Computed values

crystal	space group	case	method	remark	formation energy [eV/atom]	measured
ordered Ta0.5Nb0.5P	Pc, no. 7	-	PBEsol	-	-1.07	-
HfTiO4	I41/a	-	MS2	doubtful: it includes the strain energy of another functional's geometry	-3.31	HfTiO4 (orthorhombic alpha-PbO2 type, disordered, Pbcn): formation enthalpy -2034 kJ/mol (powder, 298 K, oxide-melt solution calorimetry with tabulated oxide enthalpies)
In6P4SbAs	C2, no. 5	-	PBEsol	doubtful: it includes the strain energy of another functional's geometry	-0.16	-
ordered InP0.5As0.5	I-42d, no. 122	-	PBEsol	doubtful: it includes the strain energy of another functional's geometry	-0.19	-
CeOS	P3m1, no. 156	nanosheet, 1-layer slab	MACE-MPA-0+D3(BJ) (machine-learned potential)	-	-2.65	-
LuLa3O4Cl4	I4mm, no. 107	-	r2SCAN	doubtful: it includes the strain energy of another functional's geometry	-3.48	-
Zn3Mg3Hg4S4Te6	Pm, no. 6	-	r2SCAN	doubtful: it includes the strain energy of another functional's geometry	-0.57	-
SnGe4Se2Te3	Cm, no. 8	-	PBE	doubtful: it includes the strain energy of another functional's geometry	-0.16	-
NiRu2Si6	Immm, no. 71	-	PBE	-	-0.36	-
Bi8PdPt3	R-3, no. 148	-	PBEsol	doubtful: it includes the strain energy of another functional's geometry	-0.23	-
Nb3C2I	P-3m1	-	PET-OMAD-S (machine-learned potential)	-	-0.45	-
Pt5S3Se7	P3m1	-	rev-vdW-DF2	-	-0.39	-
Pt3Ni3Ge2Si	Pm	-	RPBE	-	-0.41	-
IrRu3O8	P2/m, no. 10	-	PBEsol	-	-1.08	-
ordered Cs0.5K0.5F	P4/mmm, no. 123	-	PBE+D3	-	-2.89	-
Sb3GaS4Te2	Cm, no. 8	-	vdW-DF-C09	-	-0.42	-
monoclinic cupric fluoride	P2_1/c, no. 14	-	RPBE	doubtful: it includes the strain energy of another functional's geometry	-1.36	formation enthalpy -126.9 kcal/mol (298 K)
ordered In0.5Ga0.5Bi	P-4m2, no. 115	-	PBE+D3(BJ)	doubtful: it includes the strain energy of another functional's geometry	0.02	-
PtAs2 (platinum diarsenide)	Pa-3, no. 205	-	PW91	-	-0.52	formation enthalpy -175.7 kJ/mol (powder, 298 K, torsion effusion decomposition pressures)
PbSnGeSiO8	P2, no. 3	-	PBE	-	-1.51	-
BiBaO2Cl	Cmcm, no. 63	-	r2SCAN	doubtful: it includes the strain energy of another functional's geometry	-2.26	-
WGeSi	I4mm	-	PBE	-	-0.11	-
PbSn4Se5	I4/mmm	-	SevenNet-l3i5 (machine-learned potential)	-	-0.46	-
ScTa2NbRe2	Cm	-	r2SCAN	-	-0.21	-
Al8AsP3Sb4	I-4m2	-	PET-MAD-S 1.6 (machine-learned potential)	-	-0.41	-
TlMgCl3 (thallium magnesium chloride)	P6_3/mmc, no. 194	-	PET-OMAD-S (machine-learned potential)	-	-1.53	-
AlGa4PAs4	I-4m2, no. 119	-	PBE+D3	-	-0.40	-
Si3Ge2Sn	P3m1, no. 156	-	PET-OMat-S (machine-learned potential)	-	0.09	-
ordered AlAs0.5Sb0.5	R3m, no. 160	-	SCAN	doubtful: it includes the strain energy of another functional's geometry	-0.35	-
ordered CaTe0.25Se0.75	Pm-3m, no. 221	-	PET-OMat-S (machine-learned potential)	-	-1.90	-
Ga2NAs	R3m, no. 160	-	PET-OMAD-S (machine-learned potential)	-	-0.12	-
alpha-SnO	P4/nmm	sheet, 1 layer	MACE-MPA-0 (machine-learned potential)	doubtful: it includes the strain energy of another functional's geometry	-1.35	-